Formula; Symmetry; System; measured; Method; Remark; Result
Al₂NP; P3m1; -; -; vdW-DF2; -; bulk elastic modulus 94 GPa
Co₂Si₃Ge; Pn-3m; -; -; r2SCAN; -; bulk elastic modulus 186 GPa
KIrSe₂; R3m; -; -; PET-OMat-S (machine-learned potential); -; bulk elastic modulus 54 GPa
CuInTe2; I-42d; -3% uniaxial strain along [100]; unstrained CuInTe2 (chalcopyrite, I-42d): band gap = 0.95 eV (298 K); HISS; -; computed bandgap 1.39 eV
Cd₂ZnS₃; P6₃mc; -; -; r2SCAN; without LO-TO splitting; highest phonon wavenumber at q = 0 (without LO–TO splitting) 334 cm⁻¹
Zr₂ZnIn; P4/mmm; -; -; PET-OMAD-S (machine-learned potential); -; volume 19.5 Å³/atom
B2 VRu; -; +1% (110) biaxial strain; unstrained VRu (Pm-3m): volume = 13.37 Å³/atom (diffraction); PBEsol; -; volume 13.2 Å³/atom
BaWF6; Fm-3m; -2% uniaxial strain along [001]; -; vdW-DF3-opt1; doubtful: the average over energy may be far from the value at the Fermi level itself, and can even change the other way; N(E) within ~0.2 eV of E_F 1.921 states/eV per atom
Zr₂VRe; R-3m; -; -; PBEsol; -; "single-crystal elastic constant C33 232.7 GPa; single-crystal elastic constant C44 64.21 GPa; frequency of the highest optical mode at Γ in the computed cell 217.3 cm⁻¹; largest single-site spin moment (m_max) 2.074 μB; VRH Poisson's ratio 0.332; isotropic aggregate V_P 4.878 km/s"
Ru7Rh; Cmm2; -; -; PBEsol; -; "λ_e-ph 0.434; mean free path l_e of conduction electrons at 300 K 7.096 nm"
TiCu₂Sn; P4/mmm; using the TiCu₂Ge cell parameters; -; vdW-DF-cx; -; computed bandgap 0.00 eV
Zr5VC2N4; P-6m2; -; -; r²SCAN+SOC; -; volume 11.8 Å³/atom